ReSSe [P63mc] was studied in optB88-vdW, where its volume equals 19.4 Å³/atom.

Fe6GaSb [P-6m2] (spins alternating (0001) planes) was studied in DFT (PBE), where its net magnetic moment equals 0.03 μB/atom.

2H-tungsten(IV) selenide (+3% biaxial strain in the (0001) plane) was studied in PET-MAD-S 1.6+D3(BJ) (machine-learned potential) (remark: without LO-TO splitting), where its highest zone-center phonon frequency equals 301 cm-1. As measured, unstrained WSe2 (P63/mmc) has a highest zone-centre phonon of 310 cm⁻¹ (resonant Raman scattering).

HfSnO₄ [Cmmm] (-1% biaxial strain in the (001) plane) was studied in DFT (PBEsol), where its longest distance from Hf to its first shell of neighbours equals 2.077 Å and its strain normal to the (001) plane equals 0.691 %.